In the lab, FePt3 (Pm-3m) shows a volume of 14.42 Å³/atom (diffraction). At the PET-OMat-S (machine-learned potential) level, isoferroplatinum (FePt3) (remark: not the ground state) shows a volume of 14.9 Å³/atom.
At the hybrid DFT (HSE06) level, V6PdPt [P-4m2] (2 + 2 superlattice) shows a volume of 13.5 Å³/atom.
When AlAg (R-3m) is measured, the volume is 17.18 Å³/atom (diffraction). At the HISS level, AlAg [P-6m2] ((1,1) superlattice) shows a volume of 16.6 Å³/atom.
In the lab, MgTiO3 (R-3) shows a volume of 10.26 Å³/atom (diffraction). According to hybrid DFT (HSE06), LiNbO3-type MgTiO3 [R3c] has a volume of 10.1 Å³/atom.
According to PET-OMat-S (machine-learned potential), TiFeIrGa [F-43m] has a volume of 13.5 Å³/atom.
At the PET-OMAD-S (machine-learned potential) level, TaRhCu [I4mm] shows a volume of 14.2 Å³/atom.
According to DFT (r2SCAN), chalcopyrite ZnSiSb2 has a volume of 27.5 Å³/atom.
Measurements on RhPb2 (I4/mcm) find a volume of 21.64 Å³/atom (diffraction). At the DFT (r2SCAN) level, RhPb2 [Cmce] shows a volume of 23.3 Å³/atom.
According to hybrid DFT (HSE06), Hf2CrZn [P4/mmm] has a volume of 17.6 Å³/atom.
At the DFT-PBEsol level, Zr4IrCu [P4/mmm] shows a volume of 18.9 Å³/atom.
According to rigid-ion Morse (force field), ZrSnO4 [P-4m2] ((1,1) superlattice) (remark: doubtful) has a volume of 10.9 Å³/atom.
According to SevenNet-0 (machine-learned potential), Fe3Ir [P63/mmc] has a volume of 12.1 Å³/atom.
At the hybrid DFT (HSE06) level, Ni2Sn3 [P-3m1] shows a volume of 18.7 Å³/atom.
In the lab, VCo3 (P6/mmm) shows a volume of 11.21 Å³/atom (diffraction). According to SevenNet-l3i5 (machine-learned potential), L12 VCo3 has a volume of 10.9 Å³/atom.
At the DFT-PBEsol level, Hf2CrCd [P4/mmm] shows a volume of 18.3 Å³/atom.
According to SevenNet-l3i5 (machine-learned potential), Nb4FeCu [P4/mbm] ((2,2) superlattice) has a volume of 16.1 Å³/atom.
At the DFT-PBEsol level, Sc3CuPt [P2/m] ((1,1) superlattice) shows a volume of 19.5 Å³/atom.
At the DFT (LDA) level, SnSeS [P-3m1] ((2,2) superlattice) shows a volume of 23.2 Å³/atom.
According to MACE-MPA-0 (machine-learned potential), KTiO3 [C2/m] has a volume of 12.8 Å³/atom.
According to DFT-PBEsol, InAlNSb [P-4m2] has a volume of 19.9 Å³/atom.
According to GFN1-xTB (tight binding), ZrSe2 [R3m] (remark: doubtful: it relaxed to a cell whose proportions differ from the given one's by over 8%) has a volume of 23.8 Å³/atom.
At the DFT (r2SCAN) level, Nb2Co [I4/mcm] shows a volume of 15.4 Å³/atom.
At the DFT-PBEsol level, Hf2V4AsP [Amm2] ((1,1) superlattice) shows a volume of 15.0 Å³/atom.
According to DFT-PBEsol, WCo [Pmma] has a volume of 12.7 Å³/atom.